DFT results

- NaCaBeCl₅ [C2/c, monoclinic]: r2SCAN+rVV10 atomic volume 24.6 A^3/atom
- C₁₄H₄₀Si₆ [P1̄, triclinic]: r2SCAN+rVV10 atomic volume 9.1 A^3/atom
- Y₃Co₄Ge₄ [I4̄3m, cubic]: DFT-r2SCAN atomic volume 17.2 A^3/atom
- CuBrCl [Cm, monoclinic]: r2SCAN+U+rVV10 atomic volume 23.0 A^3/atom
- AsSe [Pmma]: r2SCAN+rVV10 atomic volume 29.4 A^3/atom [experimental value: AsSe (P21/c): volume 26.68 Å³/atom (diffraction)]
- Zr4Co3Ge [Pm]: DFT-r2SCAN atomic volume 17.1 A^3/atom
- PtSi [R-3m]: DFT-r2SCAN atomic volume 16.2 A^3/atom [experimental value: PtSi (Pnma): volume 14.95 Å³/atom (diffraction)]
- LYBO [P2₁/c, monoclinic]: DFT-r2SCAN atomic volume 9.8 A^3/atom [experimental value: volume 9.85 Å³/atom (diffraction)]
- Hf2Pt3 [Cmcm]: DFT-r2SCAN atomic volume 17.6 A^3/atom
- Ca₂Ni₂Si [Immm, orthorhombic]: DFT-r2SCAN atomic volume 18.6 A^3/atom
- Rb₂AgAsCl₆ [Fm3̄m, cubic]: r2SCAN+rVV10 atomic volume 26.9 A^3/atom
- Ti₄Ta₃ [P2₁/m, monoclinic]: DFT-r2SCAN atomic volume 17.7 A^3/atom
- ordered NaI₀.₂Br₀.₈ [I4/mmm, tetragonal]: r2SCAN+rVV10 atomic volume 27.2 A^3/atom
- Mn₆NiRh [P4/mmm, tetragonal]: DFT-r2SCAN atomic volume 13.4 A^3/atom
- La₃RhPt₂Sn₃ [P6̄2m, hexagonal]: DFT-r2SCAN atomic volume 23.6 A^3/atom
- Cs3Bi3SnS8 [R-3m]: r2SCAN+rVV10 atomic volume 31.1 A^3/atom
- ZrCoC [P6̄2m, hexagonal]: DFT-r2SCAN atomic volume 11.4 A^3/atom
- Nb₃V₃B₄ [Amm2, orthorhombic]: DFT-r2SCAN atomic volume 11.3 A^3/atom
- Ba2SrAl2Ge2 [Immm]: DFT-r2SCAN atomic volume 30.7 A^3/atom
- C₁₄H₄₂CdN₄O₁₆ [C2, monoclinic]: r2SCAN+rVV10 atomic volume 7.9 A^3/atom
- SrRuSb₂ [P4/nmm, tetragonal]: r2SCAN+rVV10 atomic volume 26.2 A^3/atom
- Rb(O2)4F6 [P-1]: r2SCAN+rVV10 atomic volume 14.2 A^3/atom
- Ta₄Co₄Ir₅ [I4/m, tetragonal]: DFT-r2SCAN atomic volume 14.4 A^3/atom
- C₈H₇NO₃ [Pc, monoclinic]: r2SCAN+rVV10 atomic volume 9.0 A^3/atom [experimental value: volume 9.68 Å³/atom (293 K, diffraction)]